1. C4H7BrINS2 [Cc], -4.5% uniaxial strain along [100], other dimensions held: M08-HX calculated smallest direct gap 5.963 eV
2. Ag₂CaGeS₃Se [P2₁], constrained to the SrAg₂GeS₃Se lattice: B1WC calculated smallest direct gap 1.429 eV
3. SiC2N4 [Pn-3m], +3.6% biaxial strain in the (111) plane, other dimensions held: HSE06 calculated smallest direct gap 5.505 eV, median energy of the optical transitions 7.692 eV, energy relative to the unstrained cell 37.07 meV/atom, mean in-plane stress, positive in tension 7.731 GPa
4. disodium cyanamide [C2/m]: MGGAC calculated smallest direct gap 4.266 eV
5. Hf2TiGeO8 [Cmmm]: DD-RSH-CAM calculated smallest direct gap 4.443 eV
6. icosahedral boron arsenide (B₆As), +2.25% [0001]/[112̄0] shear strain: MS2 calculated smallest direct gap 3.023 eV [measured: B6As (R-3m): smallest direct gap 3.46 eV (film, room-temperature spectroscopic ellipsometry)]
7. B5AlP5As [P3m1], +1.5% uniaxial strain along [11-20]: GFN1-xTB (tight binding) calculated smallest direct gap 0.725 eV
8. KCsTeF₆ [P312]: PBEsol+D3 calculated smallest direct gap 4.143 eV
9. CH₃Cl₃Sn [Pnma]: r2SCANh calculated smallest direct gap 5.025 eV
10. M-niobium(V) oxide [I4/mmm], under uniaxial strain of +2% in the [110] direction: HSE06 calculated smallest direct gap 3.553 eV, energy relative to the unstrained cell 4.354 meV/atom, uniaxial stress, positive in tension 4.612 GPa [measured: unstrained Nb2O5 (orthorhombic, Pbam): band gap 3.5 eV]
11. Mg2Pb3S3Se2 [Imm2]: HSE06 calculated smallest direct gap 1.228 eV
12. B7NP6 [I-4m2], +3% biaxial strain in the (001) plane: PBEsol calculated smallest direct gap 0.394 eV
13. Sc2TaNbO8 [Pnc2], at 12 GPa: LDA calculated smallest direct gap 3.093 eV
14. C₅₀H₅₆F₄N₄S₂ [P1̄]: LDA calculated smallest direct gap 0.380 eV
15. oxygen difluoride [Pnma], at 8 GPa: HSE06+D3(BJ) calculated smallest direct gap 5.000 eV
16. MoSr₃O₆ [C2/m], under uniaxial strain of -2.25% in the [010] direction: HSE06 calculated smallest direct gap 3.900 eV, energy relative to the unstrained cell 3.167 meV/atom, uniaxial stress, positive in tension -2.926 GPa
17. C2H6Cl5SeTa [Cmc21]: HSE06+D3 calculated smallest direct gap 3.322 eV, hole mass (harmonic mean over directions) 5.561 m_e
18. Al₃B₄P₅As₂ [Imm2]: HSE06 calculated smallest direct gap 0.585 eV
19. C₃H₄I₂O₂ [P2₁/c], at 1 GPa: HSE06+D3 calculated smallest direct gap 3.792 eV
20. vacancy-ordered double perovskite cesium tellurium bromide [Fm3̄m], ε = +1.5% along [001], all other strain components zero: HSE06 calculated smallest direct gap 3.046 eV
21. brookite TiO2 [Pbca], +1.8% shear strain between [001] and [100]: LDA calculated smallest direct gap 2.173 eV [measured: unstrained TiO2 (brookite, Pbca): band gap 3.2 eV]
22. InVO4 [Cmcm], +2% biaxial strain in the (001) plane: HSE06 calculated smallest direct gap 4.789 eV, energy relative to the unstrained cell 6.464 meV/atom, mean in-plane stress, positive in tension 3.782 GPa
23. t-hafnia, +1.5% [001]/[110] shear strain: HSE06 calculated smallest direct gap 6.457 eV, energy relative to the unstrained cell 0.177 meV/atom, shear stress 0.346 GPa [measured: unstrained HfO2 (monoclinic, P21/c): smallest direct gap 5.61 eV (powder, 300 K, diffuse reflectance)]
24. ordered ZnSn₀.₅Ge₀.₅O₃ [R3]: HSE06@PBE calculated smallest direct gap 3.327 eV